When orthorhombic Al₂NP (space group Pmn2₁, No. 31) (biaxially strained by +3% in the (001) plane, cell otherwise fixed) is calculated with evGW0@r²SCAN, the calculated bandgap is 1.45 eV.
When trigonal AlAs₃Ga₇N₅ (space group P3m1, No. 156) (biaxially strained by -4.5% in the (0001) plane, cell otherwise fixed) is calculated with HSEsol, the calculated bandgap is 0.00 eV.
We ran HSE06+D3(BJ) on rhombohedral BrHTeZr (space group R3m, No. 160) and found that its calculated bandgap is 1.94 eV.
When Cd3Zn3S2Te4 (space group P3m1) (+2.25% shear strain between [1-100] and [0001]) is calculated with hybrid DFT (HSE06), the calculated bandgap is 0.91 eV.
In experiments on ZnS (P63mc), the band gap is 3.83 eV (8H). We ran HISS+SOC on 8H-ZnS (space group P63mc) and found that its calculated bandgap is 3.91 eV.
In experiments on ZnSiAs2 (I-42d), the band gap is 1.7 eV. We ran MS-PBEl on rhombohedral zinc silicon diarsenide (space group R3m, No. 160) and found that its calculated bandgap is 0.00 eV.
When ReSeTe (space group P3m1) (on the lattice of CrSeTe) is calculated with rVV10, the calculated bandgap is 0.00 eV.
We ran DD-PBE0 on monoclinic S₂Se₂SiSn (space group C2, No. 5) (cell parameters taken from GeSiS₂Se₂) and found that its calculated bandgap is 2.76 eV.
We ran AM05 on Sc2Co3Al (space group R-3m) and found that its calculated bandgap is 0.00 eV.
We ran DD-r²SCANH on orthorhombic Al₂GaN₄Y (space group Pmm2, No. 25) (cell parameters taken from ScGaAl₂N₄) and found that its calculated bandgap is 3.39 eV.
Measurements on unstrained Cd5SeTe4 (alloy, F-43m) find a band gap of 1.43 eV (photoluminescence). We ran DFT (r2SCAN) on rhombohedral Cd₅SeTe₄ (space group R3m, No. 160) (-2% biaxial strain parallel to (0001)) and found that its calculated bandgap is 0.79 eV.
When monoclinic Pt₂S₃Se₃Ti (space group Cm, No. 8) (-1.5% biaxial strain parallel to (001)) is calculated with r²SCAN+D3(BJ), the calculated bandgap is 0.59 eV.
We ran RS-DDH on tetragonal Al₂GaIn₂P₅ (space group I-4m2, No. 119) and found that its calculated bandgap is 2.20 eV.
In the lab, PtSe2 (1T, P-3m1) shows a band gap of 0.62 eV (film, bilayer, scanning tunneling spectroscopy). We ran rVV10 on sudovikovite (platinum(IV) selenide) (cell parameters taken from CrSe₂) (remark: doubtful: the gap is so narrow that the bands may be crossed or inverted) and found that its calculated bandgap is 0.09 eV.
When tetragonal Al₄SiSnTe₂ (space group I-4, No. 82) is calculated with hybrid DFT (HSE06), the calculated bandgap is 1.52 eV.
We ran DFT (LDA) on rhombohedral AlAs₂In₃P₂ (space group R3m, No. 160) and found that its calculated bandgap is 0.28 eV.
We ran hybrid DFT (HSE06) on triclinic AlAs₆B₂GaIn₂ (space group P1, No. 1) (cell parameters taken from In₂AlGaB₂P₆) and found that its calculated bandgap is 0.87 eV.
When monoclinic dimagnesium titanate (space group C2/m, No. 12) is calculated with GW (G₀W₀@r²SCAN), the calculated bandgap is 4.91 eV.
We ran DFT (PBEsol) on trigonal Al₉MoRhW (space group P312, No. 149) and found that its calculated bandgap is 0.00 eV.
When tetragonal Ag₈Cu (space group I4/mmm, No. 139) is calculated with hybrid DFT (HSE06), the calculated bandgap is 0.00 eV.
We ran hybrid DFT (HSE06) on trigonal Al₃InP₂Sb₂ (space group P3m1, No. 156) (+1.5% [1-100] uniaxial strain, lateral dimensions fixed) and found that its calculated bandgap is 0.71 eV.
In the lab, CdMg3Te4 (alloy, F-43m) shows a band gap of 2.8 eV (film). When cubic CdMg₃Te₄ (space group P-43m, No. 215) is calculated with DFT (r2SCAN), the calculated bandgap is 2.40 eV.
When ScZrTi2As2 (space group I4mm) (on the lattice of ScZrTi2Sb2) is calculated with LAK, the calculated bandgap is 0.00 eV.
When orthorhombic Hg₂SSe₂TeZn₂ (space group Pmm2, No. 25) is calculated with PBE0, the calculated bandgap is 1.47 eV.
When trigonal AlAsGaN (space group P3m1, No. 156) (at 9 gigapascals) is calculated with hybrid DFT (HSE06), the calculated bandgap is 0.00 eV.
We ran HSEsol on rhombohedral Cu₃S₃SeV (space group R3m, No. 160) and found that its calculated bandgap is 1.92 eV.
We ran DFT (r2SCAN) on Cu6MgAl (space group P-6m2) and found that its calculated bandgap is 0.00 eV.
In experiments on GeSe2 (P21/c), the band gap is 2.74 eV (at an unstated temperature). When GeSe2 (space group Fdd2) is calculated with WC, the calculated bandgap is 1.26 eV.
When monoclinic AgAuS₄ (space group P2/c, No. 13) is calculated with hybrid DFT (HSE06), the calculated bandgap is 1.04 eV.
When monoclinic AlB₃N₄ (space group Pm, No. 6) (-0.5% strain applied along the [001] axis) is calculated with rev-vdW-DF2, the calculated bandgap is 2.81 eV.
When orthorhombic Hg₂MgS₃ (space group Cmc2₁, No. 36) is calculated with evGW0@r²SCAN, the calculated bandgap is 1.79 eV.
We ran HSE06+D3(BJ) on orthorhombic FSSb (space group Pnma, No. 62) and found that its calculated bandgap is 2.15 eV.